When IrTiSi₂ in #26 is calculated with DFT (PBEsol), the computed bandgap energy is 0.0 eV. We ran BLYP on a free-standing 2D crystal of ordered InSe₀.₅S₀.₅ (biaxially strained in plane by +2.4%) (remark: doubtful) and found that its ionisation energy is 5.9 eV. We ran PET-OMat-S (machine-learned potential) on WTiSi2 in Pmc21 and found that its bulk modulus B is 188 GPa. We ran SevenNet-0 (machine-learned potential) on Ag₃LaBa₂O₆ in #123 (+1.5% (110) biaxial strain) and found that its mean atomic volume is 19 Å^3/atom. When ordered Cd₀.₂Mg₀.₈O in #119 (-0.8% (001) biaxial strain) is calculated with B3LYP, the computed minimum direct band gap is 3.744 eV. When cubic TiSrO₃ is calculated with vdW-DF-cx (remark: without LO-TO splitting), the maximum zone-center phonon frequency (no LO-TO splitting) is 541 cm^-1. As measured, TiSrO3 (Pm-3m) has a highest zone-centre phonon of 544 cm⁻¹ (cubic perovskite, single crystal, 300 K, infrared ellipsometry). We ran PET-MAD-S 1.6+D3(BJ) (machine-learned potential) on WSSe in Pm (-2.4% biaxial strain in the (001) plane) and found that its strain energy is 19.37 meV/atom and its mean in-plane stress σ∥ (positive = tensile) is -6.772 GPa. When NbAs in #109 is calculated with rev-vdW-DF2 (remark: without LO-TO splitting), the maximum zone-center phonon frequency (no LO-TO splitting) is 262 cm^-1. In the lab, NbAs (I41md) shows a highest zone-centre phonon of 268.2 cm⁻¹ (non-centrosymmetric body-centred tetragonal (NbAs type), single crystal, 300 K, polarized micro-Raman). We ran DFT (r2SCAN) on CrTaC2 in R-3m (spins ferromagnetic) (remark: doubtful) and found that its mean atomic volume is 10 Å^3/atom. We ran PBE+D3(BJ) on CuPt-ordered In₀.₅Ga₀.₅P in #160 and found that its electron effective mass is 0.07 m₀. Experimentally, In0.5Ga0.5P (partially ordered, R3m) has an electron mass of 0.08 m_e (film, from linear shift of interface free-electron to acceptor line in GaAs/In0.5Ga0.5P heterostructure, magneto-photoluminescence). We ran DFT (PBEsol) on C15 HfZn2 in Fd-3m and found that its unit cell dimension a is 7.231 angstrom, its mass per unit volume is 10.87 g/cm^3, its mean nearest-neighbour (NN) spacing is 2.704 angstrom, its d_min(Zn–first shell) is 2.556 angstrom and its d_max from Zn to its first coordination shell is 2.556 angstrom. In experiments on it, a = 7.32 Å (diffraction). When Cu2InGaSe4 in I-4 (+0.75% biaxial strain in the (110) plane) is calculated with PET-OMAD-S+D3(BJ) (machine-learned potential), the strain energy is 0.851 meV/atom and the mean in-plane stress σ∥ (positive = tensile) is 0.818 GPa. We ran r2SCAN+rVV10 on rock-salt VC in Fm-3m and found that its mean atomic volume is 9 Å^3/atom. As measured, VC (Fm-3m) has a volume of 9.14 Å³/atom (diffraction). We ran DFT (LDA) on SnGe3Si2N8 in Pm (+1% biaxial strain in the (001) plane) and found that its mh* (harmonic average over directions) is 1.822 m₀, its strain energy is 2.094 meV/atom and its mean in-plane stress σ∥ (positive = tensile) is 2.814 GPa. When CuInO in #67 is calculated with AM05 (remark: doubtful: the average over energy may be far from the value at the Fermi level itself, and can even change the other way), the density of states within about 0.4 eV of the Fermi energy is 0.204 states/eV per atom. We ran LAK on jacutingaite (HgPt₂Se₃) and found that its density of states within about 0.4 eV of the Fermi energy is 0.165 states/eV per atom. When ordered InTe₀.₅S₀.₅ in #69 (+3.6% shear deformation between [100] and [010]) is calculated with DFT (PBE), the strain energy is 0.958 meV/atom and the τ is 0.270 GPa. We ran DFT (r2SCAN) on Al₃PAs₂ in #119 and found that its polycrystalline transverse sound velocity is 3.789 km s⁻¹ and its θD from the mean sound velocity is 446.7 K. We ran DFT (PBE) on Hf₂ZrN₄ in #6 and found that its electron effective mass is 0.79 m₀. We ran DFT (PBEsol) on ordered Mg₀.₅Cd₀.₅Ag in #225 and found that its bulk modulus B is 86 GPa. When Al₃Pd₃Sc₂ in #115 (+1.5% (001) biaxial strain) is calculated with DFT (PBEsol), the density of states within about 0.2 eV of the Fermi energy is 0.767 states/eV per atom, the strain energy is 3.294 meV/atom and the mean in-plane stress σ∥ (positive = tensile) is 1.987 GPa. We ran DFT (PBE) on Ti₃Ge₃S₂O₂ in #5 and found that its ΔHf is -1.0 eV/atom. When MoSnTe₄ in #10 is calculated with rev-vdW-DF2, the mean atomic volume is 29 Å^3/atom. When BiInCo₄ in #187 (at p = 12 GPa) is calculated with DFT (PBEsol) (remark: doubtful), the d_min(Co–first shell) is 2.432 angstrom. When RuW in #187 is calculated with SevenNet-0 (machine-learned potential), the lowest zone-center optical phonon frequency (negative if imaginary) is 67.79 cm^-1. We ran SCAN on ZrAl₂SrO₆ in #123 (remark: without LO-TO splitting) and found that its maximum zone-center phonon frequency (no LO-TO splitting) is 835 cm^-1. We ran DFT (PBEsol) on Cd₇S₅Se₂ in #119 (+2.25% shear deformation between [001] and [110]) and found that its mean nearest-neighbour (NN) spacing is 2.544 angstrom, its d_min(S–first shell) is 2.530 angstrom and its d_max from S to its first coordination shell is 2.536 angstrom. When a free-standing 2D crystal of SnAsSe is calculated with HSE06@PBE, the electron affinity χ is 3.8 eV. We ran PET-OMAD-S (machine-learned potential) on CuLi₂ClBr₂ in #156 and found that its ΔHf is -1.2 eV/atom. We ran PBE+U on NaCo3F7 in C2/c and found that its unit cell dimension a is 12.49 angstrom, its b-axis lattice constant is 7.317 angstrom, its lattice parameter c is 7.291 angstrom and its cell angle beta (conventional cell) is 123.1 degrees. When BaSrMo2O6 in P4/mmm (-1% biaxial strain in the (110) plane) is calculated with DFT (PBEsol), the mean in-plane stress σ∥ (positive = tensile) is -3.672 GPa. We ran PET-OMAD-S (machine-learned potential) on MoSi₄C₅ in #156 and found that its elastic modulus C44 is 82.90 GPa.